Task: estimate the HSE result for Al2ZnNiBa (space group I4mm).
Answer: c33 43.26 GPa, c44 34.48 GPa, Poisson's ratio (Voigt–Reuss–Hill average) 0.302, polycrystalline longitudinal sound velocity 3.581 km/s, transverse wave speed cT in a polycrystalline solid 1.906 km/s and Debye temperature from elastic wave velocities 227.6 K

Task: estimate the r²SCAN result for Ga2ZnCuLa (space group I-4m2).
Answer: DOS near EF (about ±0.2 eV) 0.378 states/eV per atom

In the lab, unstrained WS2 (P63/mmc) shows a highest zone-centre phonon of 438.3 cm⁻¹ (powder, 300 K, infrared reflectance).
Q: What does GFN1-xTB (tight binding) give for 3R-WS2 (space group R3m) ([11-20], [1-100] shear strain component = +1.2%) (remark: without LO-TO splitting)?
A: The maximum zone-center phonon frequency (no LO-TO splitting) is 445 cm-1.

Q: What does WC give for Hg2MgO3 (space group Pmm2) (remark: doubtful: it includes the strain energy of another functional's geometry)?
A: The formation energy per atom is -1.28 eV/atom.

Task: estimate the GGA-PBEsol result for VNbZrN3 (space group Cm) (with the lattice vectors of TaNbVN3).
Answer: electrical resistivity at 300 K 28.3 micro-ohm cm

Q: What does HSE give for YAu4 (space group I4/mmm)?
A: The calculated VBM–CBM gap is 0.00 eV.

Q: What does r²SCAN give for anti-CdI2-type Ti2O (space group P-3m1) (remark: without LO-TO splitting)?
A: The maximum zone-center phonon frequency (no LO-TO splitting) is 498 cm-1.

Task: estimate the LDA result for Al2Ir (space group C2/m) (on the lattice of Al2Cu).
Answer: DOS near EF (about ±0.2 eV) 0.379 states/eV per atom

Q: What does HSE give for ordered YSc0.5In0.5N2 (space group Cmmm) (uniaxial [010] strain of -3%, laterally clamped)?
A: The calculated VBM–CBM gap is 1.80 eV.

Q: What does GGA-PBEsol give for BiAgCs2Br6 double perovskite (pressurized to 4 GPa)?
A: The lowest zone-centre optic mode frequency (negative when imaginary) is -30.36 cm-1.

Task: estimate the GGA-PBEsol result for Pb2Zn2Se3Te (space group R3m) (on the lattice of Cd2Zn2Se3Te) (remark: without LO-TO splitting).
Answer: maximum zone-center phonon frequency (no LO-TO splitting) 256 cm-1

Q: What does r²SCAN give for Al2PAs (space group P3m1) (at 2 GPa)?
A: The relative change in volume ΔV/V0 is -2.265 %.

Q: What does r2SCAN+D3(BJ)-ATM give for BeZnTeSe (space group Pmc21) (remark: doubtful: it includes the strain energy of another functional's geometry)?
A: The formation energy per atom is -0.63 eV/atom.

Q: What does r²SCAN give for PbCsSe3 (space group P-1) (remark: doubtful: two programs disagree under PBEsol)?
A: The electron band mass is 0.45 m_0.

Task: estimate the GGA-PBEsol result for Mn2OsSi (space group Pmmm) (remark: doubtful; without LO-TO splitting).
Answer: maximum zone-center phonon frequency (no LO-TO splitting) 373 cm-1

Task: estimate the r2SCAN+D3(BJ) result for Cs2Na2OAt2 (space group I4/mmm).
Answer: lowest zone-centre optic mode frequency (negative when imaginary) -65.00 cm-1, ⟨ε∞⟩ 3.442 and n∞ (orientational average) 1.855